At the SevenNet-0 (machine-learned potential) level, Pt8Al2Te in P4/mmm, No. 123 shows a softest optical mode frequency at q = 0 (negative if unstable) of 23.46 cm-1.
According to PBE, Fe13Co3 in P4/mmm, No. 123 has a V/N of 12 Å³ per atom.
According to PBEsol, GaAsP2Se6 in P2_1, No. 4 (+2% biaxial strain in the (100) plane, other dimensions held) has an average nearest-neighbor distance of 2.292 Å, a shortest bond length from Se to its first coordination sphere of 2.149 Å and a distance from selenium to the furthest atom in its first coordination sphere of 2.519 Å.
At the PBEsol level, NaBiS2 in R-3m, No. 166 (+2.25% biaxial strain in the (0001) plane) shows a total energy per atom referenced to zero strain of 6.502 meV per atom and an average in-plane normal stress (+ tensile, − compressive) of 2.025 GPa.
According to LDA, HfN in P-6m2, No. 187 has a density of states within about 0.2 eV of the Fermi energy of 0.732 states/eV per atom, a Fermi velocity averaged over the Fermi surface of 3.531 10⁵ m/s and an E − E_rocksalt of 405.6 meV per atom.
At the r2SCAN level, MnVO3 in R-3 (at 3 GPa) shows a maximum spin magnetic moment on a single atom of 4.281 Bohr magnetons.
At the PBEsol level, a 2D sheet of TiSeTe shows an average two-dimensional elastic modulus E_2D of 21.86 N/m.
At the PBEsol level, Hf2TiCN2 in Imm2, No. 44 (+2.25% biaxial strain in the (001) plane) shows a calculated bandgap of 0.0 eV.
According to GFN1-xTB (tight binding), AlB3N2As2 in P3m1, No. 156 has an elastic modulus C44 of 84.15 GPa.
According to MACE-MPA-0 (machine-learned potential), FeCoP in Amm2, No. 38 has a V/N of 11 Å³ per atom.
Measurements on TiO2 (P42/mnm) find a volume of 10.39 Å³/atom (300 K, diffraction). At the optB88-vdW level, TiO2(B) in C2/m, No. 12 shows a V/N of 12 Å³ per atom.
At the vdW-DF-cx level, Ca3ZnO4 in Pmm2, No. 25 (remark: doubtful) shows a hole conductivity effective mass (directional harmonic mean) of 1.458 m₀.
As measured, Se (P3121) has a bulk modulus of 8.3 GPa (298 K). According to LDA, Se in P3121 has a bulk elastic modulus of 40 GPa.
According to r2SCAN, HfMoTiN3 in Imm2, No. 44 has a density of states within about 0.2 eV of the Fermi energy of 0.373 states/eV per atom.
At the GFN1-xTB (tight binding) level, CuAu-ordered GaAlAs2 in P-4m2, No. 115 shows a total-energy difference E − E_Cm of -12.38 meV per atom.
At the LAK level, Al4HfTiO10 in Amm2, No. 38 (+2.4% biaxial strain in the (001) plane) shows a hole conductivity effective mass (directional harmonic mean) of 1.181 m₀.
According to PBE, PtGe in F-43m (on the lattice of SnGe) has a density of states within about 0.2 eV of the Fermi energy of 0.578 states/eV per atom and a Fermi velocity averaged over the Fermi surface of 6.828 10⁵ m/s.
According to WC, Zr3HfO8 in Pmm2 (+1.5% uniaxial strain along [100]) (remark: doubtful) has a hole conductivity effective mass (directional harmonic mean) of 1.162 m₀.
At the PBEsol level, HfZr2V2N5 in R-3m, No. 166 (+3% biaxial strain in the (11-20) plane) shows a V/N of 11 Å³ per atom.
As measured, CO2 (Pa-3) has a volume of 14.82 Å³/atom (150 K, diffraction). At the PET-OMAD-S+D3(BJ) (machine-learned potential) level, CO2 in Ima2, No. 46 shows a V/N of 9 Å³ per atom.
According to HSE06, a 2D sheet of Sn2SiGeSe8 (+2.4% biaxial strain in its plane) has a CBM depth below vacuum of 5.7 eV.
At the SevenNet-l3i5 (machine-learned potential) level, Ba2SnRuO6 in Fm-3m, No. 225 (remark: without LO-TO splitting) shows a highest Γ-point phonon frequency of 699 cm-1.
At the PBEsol level, Tl2MgZnH6 in Fm-3m (+1.6% biaxial strain in the (110) plane) shows a total energy per atom referenced to zero strain of 1.785 meV per atom and an average in-plane normal stress (+ tensile, − compressive) of 1.645 GPa.
At the PBE level, Pt5Pd2NiSi8 in Pm (+2.4% uniaxial strain along [010]) shows a calculated bandgap of 0.0 eV.